First-principles data

PbSe2Zn in #156; vdW-DF-cx; cell volume per atom 29 Å³ per atom
CsOs2O6 in Fd-3m, +3% biaxial strain in the (001) plane; DFT-PBEsol; cell volume per atom 15 Å³ per atom
GeSi2O6 in C2, +0.8% uniaxial strain along [001]; rigid-ion Morse (force field); cell volume per atom 14 Å³ per atom
CoCuHf4 in #12; MACE-MPA-0 (machine-learned potential); cell volume per atom 18 Å³ per atom
ZrNbN2 in P-6m2, +1.2% uniaxial strain along [11-20]; DFT-PBE; cell volume per atom 11 Å³ per atom
O6Pb2SnZr in #160; MACE-MPA-0 (machine-learned potential); cell volume per atom 15 Å³ per atom
AlGa2In2P5 in #5, Imm2-type ordering; DFT (r2SCAN); cell volume per atom 22 Å³ per atom
CSi3 in R-3m; DFT-PBE; cell volume per atom 15 Å³ per atom
NiAs-type BiPt in #194; DFT-PBEsol; cell volume per atom 23 Å³ per atom [lab value: volume 22.13 Å³/atom (diffraction)]
AlInN3Sc in #156, biaxially strained by +1% in the (0001) plane; DFT-PBEsol; cell volume per atom 11 Å³ per atom
HfN8Si5 in #6; SevenNet-0 (machine-learned potential); cell volume per atom 12 Å³ per atom
AlB2N3 in #194; rev-vdW-DF2; cell volume per atom 11 Å³ per atom